Calculated properties

Compound  Symmetry  Case  Functional  Result  expt.
orthorhombic HfNiBeB₃  Amm2  -  DFT-r2SCAN  bulk modulus K 220 GPa  -
tetragonal Ba₂MgWN₄  I4̄  -  DFT-HSE06  ΔHf -0.86 eV atom⁻¹  -
monoclinic Cd₂P₃I  C2/c  -  DFT-PBE  volume 24.7 Å3/atom  Cd2P3I (Cc): volume = 23.74 Å³/atom (diffraction)
Ca2MnTeO6  Fm-3m  -  r2SCAN+U  volume 12.5 Å3/atom  -
hexagonal YZrFe₈B₂  P6/mmm  -  DFT-r2SCAN  ΔHf -0.17 eV atom⁻¹  -
orthorhombic BaReO₄Cl  Pmn2₁  -  r2SCAN+rVV10  ΔHf -2.42 eV atom⁻¹  -
tetragonal LuCo₅Pt₄  I4/mmm  double counting: fixed, kelvin: 600  PBEsol+DMFT at 600 K with a fixed double counting, paramagnetic  energy gap from paramagnetic DMFT 0.0 eV; DMFT quasiparticle mass enhancement m*/mb 3.8; Sommerfeld coefficient γ per formula unit from DMFT 270.8 mJ/(mol K²); largest screened local moment along one axis from paramagnetic DMFT 1.4 Bohr magnetons; maximum DMFT instantaneous local moment √⟨m_z²⟩ 1.82 Bohr magnetons  -
trigonal Cs₂ThF₆  P3̄  -  DFT-HSE06  calculated minimum direct band gap 8.74 eV  -
tetragonal FeNi  I4₁/amd  -  DFT-r2SCAN  ρ 8.44 g/cm3; decomposition energy ΔEd (compound minus competing phases) 47 meV per atom; cohesive energy of the solid 4.72 eV atom⁻¹; total density of states (TDOS) at EF 0.83 per eV per atom  FeNi (tetrataenite, P4/mmm): density = 8.275 g/cm³ (calculated from cell)
monoclinic K₃NiF₆  C2/m  -  r2SCAN+U  ΔHf -2.64 eV atom⁻¹  -
orthorhombic TaFeSi  Pnma  no spin  DFT-r2SCAN  calculated energy gap 0.00 eV  -
hexagonal Ni₃In₂  P6₃/mmc  -  DFT-r2SCAN  ρ 8.93 g/cm3; decomposition energy ΔEd (compound minus competing phases) 22 meV per atom; cohesive energy of the solid 3.91 eV atom⁻¹; total density of states (TDOS) at EF 0.28 per eV per atom  -
hexagonal YNi₂Al₃  P6/mmm  -  DFT-r2SCAN  bulk modulus K 123 GPa  -
trigonal Cs₂PdC₂  P3̄m1  -  r2SCAN+rVV10  volume 28.6 Å3/atom  volume = 29.02 Å³/atom (diffraction)
LiFe2F6  Cmmm  element: Li  r2SCAN+U  average binding energy of the Li atoms 4.87 eV atom⁻¹; mean deinsertion voltage from the starting composition to the Li-free host 4.87 V; (V_filled − V_empty)/V_empty for Li insertion -0.8 %; energy of the fully Li-extracted structure relative to competing phases 181 meV per atom; average voltage for full Li extraction 4.87 V  -
rhombohedral La₂GaAlO₆  R3̄  -  G0W0 from r2SCAN  calculated Eg,dir − Eg (G0W0, no excitonic effects) 0.09 eV  -